{"compound": "TiCu", "space_group": "Amm2", "system": "Zr substituting for Ti (site 3 of 3), 5.56% Zr", "method": "PBE", "density of states within about 0.4 eV of the Fermi level [states/eV per atom]": 1.011}
{"compound": "GaAl5N4AsP", "space_group": "P3", "method": "PBEsol", "calculated band gap [eV]": 0.55}
{"compound": "ordered W0.5Mo0.5", "space_group": "Pmm2", "method": "PET-OMAD-S (machine-learned potential)", "volume [Å³/atom]": 15.5}
{"compound": "ZnSn2O3", "space_group": "P21/m", "system": "free-standing 2D crystal, layer count 2", "method": "PBE+D3", "calculated band gap [eV]": 1.22}
{"compound": "HfSiC2", "space_group": "Cm", "system": "Ga substituting for Si (site 1 of 4), 1 in 12", "method": "PET-OMAD-S (machine-learned potential)", "substitution energy [eV]": 1.44}
{"compound": "CGeSi14", "space_group": "P-4m2", "system": "neutral V_Si (site 3 of 4), 32 atoms per supercell, pure elements as reference", "method": "MACE-MPA-0 (machine-learned potential)", "defect formation energy [eV]": 2.24}
{"compound": "ordered CdSe0.5Te0.5", "space_group": "P3m1", "system": "(11-20)-oriented surface, d_slab = 6.7 Å", "method": "LDA", "ionization energy [eV]": 5.81}
{"compound": "ordered AlP0.5As0.5", "space_group": "P3m1", "system": "(11-20)-oriented surface, d_slab = 11.9 Å", "method": "r2SCAN", "ionization energy [eV]": 5.77}
{"compound": "Pb4TaSc", "space_group": "F222", "method": "LDA", "density of states within about 0.4 eV of the Fermi level [states/eV per atom]": 0.604}
{"compound": "BiSnSbTe4", "space_group": "R3m", "system": "free-standing 2D crystal, layer count 2", "method": "HSEsol", "remark": "doubtful", "ionization energy [eV]": 5.19}
{"compound": "fluorite-type titanium(II) hydride", "system": "(110)-oriented surface, d_slab = 10.9 Å", "method": "PBEsol", "remark": "doubtful: it includes the strain energy of another functional's geometry", "surface energy [J/m2]": 1.88}
{"compound": "PbCl2", "space_group": "Fm-3m", "system": "(110) surface, 9.8 Å film", "method": "MACE-MPA-0 (machine-learned potential)", "surface energy [J/m2]": 0.12}
{"compound": "Fe4Cr", "space_group": "C2/m", "system": "(100)-oriented surface, d_slab = 11.4 Å", "method": "PBEsol", "mean distance to the nearest neighbour [Å]": 2.360, "distance between the film's outermost nuclei [Å]": 10.10, "shortest distance between two atoms [Å]": 2.282}
{"compound": "VTiC2", "space_group": "R-3m", "system": "(10-10)-oriented surface, d_slab = 5.2 Å", "method": "PW91", "density of states within about 0.2 eV of the Fermi level [states/eV per atom]": 0.594}
{"compound": "Mg5ZnO6", "system": "(100) film, about 13 Å thick, with Sn for the outermost Mg", "method": "LAK", "electron affinity [eV]": 3.05}
{"compound": "ordered PbSe0.8Te0.2", "space_group": "C2/m", "system": "(100)-oriented surface, d_slab = 12.6 Å", "method": "PBE", "remark": "doubtful: it includes the strain energy of another functional's geometry", "surface energy [J/m2]": 0.33}
{"compound": "LaSbTe", "space_group": "P4/nmm", "system": "neutral Te vacancy, 24-atom cell, from the pure elements", "method": "PBEsol", "defect formation energy [eV]": 2.63}
{"compound": "SnMgO2", "space_group": "P21/m", "method": "PW91", "remark": "doubtful: it includes the strain energy of another functional's geometry", "energy of formation [eV/atom]": -1.85}
{"compound": "aragonite-type strontium carbonate", "system": "(001)-oriented surface, d_slab = 8.5 Å", "method": "PBE", "ionization energy [eV]": 4.47}
{"compound": "Al12P10SbAs", "space_group": "Amm2", "method": "LDA", "remark": "doubtful: it includes the strain energy of another functional's geometry", "energy of mixing from Al6P5As and Al6P5Sb in the Pmm2 structure [meV/atom]": 1.411}
{"compound": "SnSSe", "space_group": "Cm", "system": "free-standing 2D crystal, layer count 2", "method": "PBE+D3(BJ)", "remark": "doubtful", "hole mass (harmonic mean over directions) [m_e]": 0.420}
{"compound": "ordered In0.5Ga0.5S0.75Se0.25", "space_group": "P3m1", "system": "neutral S_i, supercell size: 32 atoms", "method": "PBE+D3(BJ)", "largest shift of a host atom [Å]": 1.078}
{"compound": "tetrataenite (NiFe)", "method": "PBE", "volume [Å³/atom]": 11.5, "experiment": "volume 11.49 Å³/atom (diffraction)"}
{"compound": "rhombohedral diindium trioxide", "system": "(0001)-oriented surface, d_slab = 4.9 Å", "method": "PBE+D3(BJ)", "electron affinity [eV]": 4.31, "experiment": "In2O3 (Ia-3): electron affinity 4.5 eV"}
{"compound": "ordered Hf0.75Zr0.25N", "space_group": "C2/m", "system": "(010)-oriented surface, d_slab = 6.4 Å", "method": "PET-OMat-S (machine-learned potential)", "surface energy [J/m2]": 2.26}
{"compound": "Mg2Cd2ZnHgO6", "space_group": "Cm", "method": "r2SCAN", "density [g/cm³]": 6.263, "mean distance to the nearest neighbour [Å]": 2.021, "lattice constant a [Å]": 14.63, "lattice constant b [Å]": 3.375, "lattice constant c [Å]": 7.035, "β of the conventional cell [°]": 104.1}
{"compound": "alpha-nickel sulphide", "space_group": "P63/mmc", "system": "(11-20)-oriented surface, d_slab = 5.1 Å", "method": "PBE", "work function [eV]": 5.11}
{"compound": "ordered Mg2Si0.25Ge0.75", "space_group": "Pm-3m", "method": "WC", "hole mass (harmonic mean over directions) [m_e]": 0.177, "shear modulus (Hill average) [GPa]": 46.27, "Young's modulus (Hill average) [GPa]": 108.8, "highest zone-centre vibration of the computed cell [cm⁻¹]": 346.4, "energy of mixing from Mg2Ge and Mg2Si in the Fm-3m structure [meV/atom]": 0.056, "Poisson's ratio (Hill average)": 0.176}
{"compound": "Al2CuCo", "space_group": "P4/mmm", "system": "Si_Al, 1 of 16 replaced", "method": "PET-OMat-S (machine-learned potential)", "substitution energy [eV]": 0.48}
{"compound": "ordered In0.5Ga0.5Se", "system": "free-standing 2D crystal", "method": "r²SCAN+D4", "remark": "doubtful", "electron affinity [eV]": 3.95}
{"compound": "AlCuAg", "system": "(100)-oriented film, thickness of about 8 Å, with substitution of the outermost Ag by Ir", "method": "LDA", "work function [eV]": 4.72}
{"compound": "cubic Laves phase Mo2Zr", "system": "neutral V_Zr, supercell size: 24 atoms", "method": "LAK", "density of states within about 0.4 eV of the Fermi level [states/eV per atom]": 0.779}